Simulation summary

1. monoclinic ordered WS₀.₇₅Se₁.₂₅ in Pm, +1.6% equibiaxial strain in (001): GFN1-xTB (tight binding) reciprocal of the direction-averaged inverse hole effective mass 0.651 mₑ, energy difference ΔE with respect to the unstrained lattice 6.008 meV atom⁻¹, avg. in-plane stress (+ = tension) 3.235 GPa
2. cubic intermetallic TiFe₂Al in Fm3̄m: PBEsol density 6.496 g cm⁻³, average nearest-neighbor distance 2.493 Å, a-axis lattice constant 5.756 Å, average distance from the Fe site to its 8 nearest neighbors 2.493 Å [measured: a = 5.881 Å (polycrystal, Guinier X-ray powder diffraction)]
3. triclinic C₁₀H₁₄FeN₄O₁₂ in P1̄, under 2 GPa: HSE06 computed E_g 1.69 eV
4. orthorhombic Al1 B3 Sb4 in Amm2: r²SCAN G_H 60.65 GPa, polycrystalline Young's modulus (Hill) 146.3 GPa, isotropic Poisson ratio (VRH) 0.206, calculated Vickers hardness (empirical relation) 9.159 GPa, polycrystalline longitudinal sound velocity 5.511 km s⁻¹
5. monoclinic intermetallic FeCo₂Rh in C2/m: PET-OMat-S (machine-learned potential) G_H 99.54 GPa, polycrystalline Young's modulus (Hill) 225.2 GPa, relative energy E_rel (reference: I4̄m2 structure) 17.99 meV atom⁻¹, isotropic Poisson ratio (VRH) 0.131, polycrystalline longitudinal sound velocity 4.853 km s⁻¹, polycrystalline transverse sound velocity 3.161 km s⁻¹
6. tetragonal intermetallic ZrPt₆Cu in P4/mmm, under 4 GPa: r²SCAN volumetric strain -1.583 %
7. monoclinic beryllium zinc mercury telluride BeZnHg₃Te₅ in Pm, -1% equibiaxial strain in (001): PBE0 computed lowest direct band-gap energy E_dir 1.386 eV
8. orthorhombic cobalt zirconium nickel silicide CoZrNi₂Si₄ in Pmm2: PET-OMat-S (machine-learned potential) (remark: doubtful: it relaxed to a cell whose proportions differ from the given one's by over 8%; without LO-TO splitting) maximum zone-center phonon frequency (no LO-TO splitting) 398 1/cm
9. monoclinic tantalum diarsenide (TaAs₂) in C2/m, +3% axial strain along [010] at fixed cross-section: PET-OMAD-S (machine-learned potential) energy difference ΔE with respect to the unstrained lattice 9.080 meV atom⁻¹, uniaxial stress σ (positive in tension) 5.520 GPa
10. trigonal C5 Nb1 Si3 Ta1 in P3m1: HSE06 DOS within ~0.2 eV of E_F 0.217 states/eV per atom
11. tetragonal intermetallic OsMn₂Al₃ in P4/mmm: SevenNet-0 (machine-learned potential) frequency of the lowest Γ-point optical mode (negative values denote imaginary frequencies) -101.1 1/cm
12. monoclinic potassium chloroaurate (KAuCl₄) in P2₁/c, uniaxially strained by +2.4% along [010]: r²SCAN a-axis lattice constant 8.635 Å, unit cell dimension b 6.539 Å, unit-cell parameter c 12.18 Å, density 3.669 g cm⁻³, average nearest-neighbor distance 2.447 Å, shortest K nearest-neighbour distance 3.172 Å [measured: KAuCl4 (P21/c): a = 8.619, b = 6.35, c = 12.169 Å (178 K, X-ray diffraction, on the paper's own axes); unstrained KAuCl4 (monoclinic, P21/c): density 3.75 g/cm³]
13. Fe3Pt2Ni3 in P-4m2: EAM (force field) elastic modulus C44 98.92 GPa, isotropic Poisson ratio (VRH) 0.383, polycrystalline longitudinal sound velocity 4.333 km s⁻¹, polycrystalline transverse sound velocity 1.886 km s⁻¹, Θ_D (elastic) 279.7 K
14. C8H18N2O4 in C2/m, at 4 GPa: vdW-DF computed lowest direct band-gap energy E_dir 4.715 eV
15. KZn4P3 in R-3m: MACE-MPA-0 (machine-learned potential) elastic modulus C44 18.49 GPa, isotropic Poisson ratio (VRH) 0.282, polycrystalline longitudinal sound velocity 4.353 km s⁻¹, polycrystalline transverse sound velocity 2.398 km s⁻¹, Θ_D (elastic) 290.1 K
16. SrO2 in I4/mmm, at 9 GPa: HSE06 CBM effective mass 0.56 mₑ